* Pd2Au6Al (C2/m): PET-OMAD-S (machine-learned potential) V/N 16.1 Å^3/atom
* Pb4MgSeS4 (I4/m, #87): PBEsol V/N 24.7 Å^3/atom
* Ba2Sr2Ir2O9 (P-3m1): PBEsol V/N 15.5 Å^3/atom
* Mg2Au3Ag2Hg2 (Cm, #8): MACE-MPA-0 (machine-learned potential) V/N 18.9 Å^3/atom
* ScAgCuIn (F-43m, #216): r²SCAN+D3(BJ) V/N 17.3 Å^3/atom
* In2MnTeO8 (Cmmm): r2SCAN V/N 11.7 Å^3/atom
* Zr2AgAl (I4/mmm, #139): r2SCAN V/N 19.6 Å^3/atom
* Pb4Sn4S2Te3Se3 (P2/m, #10): vdW-DF3-opt1 V/N 28.9 Å^3/atom
* AuGaSe2 (Pna21, #33): r2SCAN V/N 25.2 Å^3/atom
* LuSc5IrO12 (P1, #1): r2SCAN V/N 11.6 Å^3/atom
* LiSbO2 (P21/m, #11): SOGGA V/N 14.1 Å^3/atom
* Sc4IrCuAuIn (P2/m, #10): PBEsol V/N 18.3 Å^3/atom
* TlIn3Cu2Cl4Br4 (Amm2): PBEsol V/N 25.0 Å^3/atom
* Au3Sb2 (Pbam, #55): r2SCAN V/N 25.0 Å^3/atom
* La3NOS2 (C2/m, #12): PBEsol V/N 22.3 Å^3/atom
* ZnAg (Fd-3m, #227): optPBE-vdW V/N 16.7 Å^3/atom [expt.: ZnAg (Pm-3m): volume = 15.72 Å³/atom (diffraction)]
* FeRuAl6 (Pmn21): HSE06 V/N 16.1 Å^3/atom
* TeAsCl (Cmc21, #36): rVV10 V/N 27.6 Å^3/atom
* Al3Ga3PAs2Sb3 (Cm, #8): r2SCAN V/N 25.5 Å^3/atom
* CoIn2 (Fddd, #70): r2SCAN V/N 18.0 Å^3/atom [expt.: volume = 18.46 Å³/atom (diffraction)]
* Pb2AlBiO6 (Fm-3m, #225): HSE06 V/N 12.7 Å^3/atom
* BaAlGa3O7 (P63, #173): r2SCAN V/N 12.4 Å^3/atom
* In5SnAs3Te (P1): r2SCAN V/N 31.5 Å^3/atom
* Nb5CrMn4 (P4/mmm, #123): PBEsol V/N 14.0 Å^3/atom